YbNi2B2C (I4/mmm): theory against experiment

Lattice constant a: experiment: 3.478 Å (298 K); 3.483 Å (298 K); 3.474 Å (298 K); 3.487 Å (body-centred tetragonal LuNi2B2C-type, single crystal, 300 K, single-crystal X-ray diffraction) | calculated: r2SCAN meta-GGA 3.496 Å
Lattice constant c: experiment: 10.643 Å (body-centred tetragonal LuNi2B2C-type, single crystal, 300 K, single-crystal X-ray diffraction); 10.633 Å (298 K); 10.598 Å (298 K); 10.607 Å (298 K) | calculated: r2SCAN meta-GGA 10.35 Å
Band gap: experiment: 0 eV (a metal, no gap) | calculated: DFT (PBEsol) 0.00 eV; HSE06 hybrid DFT 0.00 eV; r2SCAN meta-GGA 0.00 eV